Computed values

Calculations on Al2BAs3 (space group P3m1, No. 156) ((0001) biaxial strain, ε = +1%) with TASK yield a computed direct gap Eg,dir of 0.925 eV.

With evGW0@PBEsol, we obtain for LiMgZrAu (space group F-43m, No. 216) a computed direct gap Eg,dir of 0.708 eV.

With DFT-HSE06, we obtain for KC (space group Immm, No. 71) a computed direct gap Eg,dir of 4.548 eV.

With DFT (LDA), we obtain for vacancy-ordered double perovskite cesium hexabromoplatinate a computed direct gap Eg,dir of 1.208 eV. Measurements on it find an optical gap of 1.88 eV (powder).

With DFT-HSE06, we obtain for Li2InGaO4 (space group I-4) (at 6 GPa) a computed direct gap Eg,dir of 4.045 eV.

With DFT-HSE06, we obtain for tetragonal strontium titanate (space group I4/mcm, No. 140) a computed direct gap Eg,dir of 3.386 eV. Experimentally, it has a band gap of 3.2 eV (single crystal, 4.2 K, spectroscopic ellipsometry).

Calculations on alpha-vanadium pentoxide with DFT-HSE06 yield a computed direct gap Eg,dir of 3.746 eV. In experiments on V2O5 (Pmmn), the smallest direct gap is 2.3 eV (powder, diffuse reflectance).

With WC, we obtain for SnZrCl6 (space group R-3) (on the lattice of SnZrBr6) a computed direct gap Eg,dir of 2.596 eV.

Calculations on SrZrSi2O7 (space group C2) (+2% biaxial strain in the (001) plane) with DFT-r2SCAN yield a computed direct gap Eg,dir of 5.064 eV.

Calculations on Ag2PtF6 (space group R-3, No. 148) (+0.75% shear deformation between [1-100] and [0001]) with DFT-r2SCAN yield a computed direct gap Eg,dir of 2.721 eV.

With evGW0@r²SCAN, we obtain for NaIrS2 (space group P3m1) a computed direct gap Eg,dir of 2.087 eV.

Calculations on AlNbO4 (space group F-43m) with GW (G0W0@HSE06) yield a computed direct gap Eg,dir of 7.696 eV.

With HISS, we obtain for orthorhombic perovskite lanthanum gallate ((001) biaxial strain, ε = +0.75%) a computed direct gap Eg,dir of 6.469 eV. Experimentally, unstrained LaGaO3 (Pnma) has a band gap of 4.4 eV.

Calculations on Cd3Zn3S4Te2 (space group P3m1) with DFT-HSE06 yield a computed direct gap Eg,dir of 1.309 eV and a directionally averaged hole effective mass (harmonic mean) of 0.320 m₀.

Calculations on bismuth telluride (space group C2/m, No. 12) with r²SCAN+rVV10 yield a computed direct gap Eg,dir of 0.495 eV. In experiments on Bi2Te3 (R-3m), the smallest direct gap is 0.18 eV.

With DFT-HSE06, we obtain for SnHgS2 (space group P3m1, No. 156) (remark: doubtful: it relaxed to a cell whose proportions differ from the given one's by over 8%) a computed direct gap Eg,dir of 1.126 eV.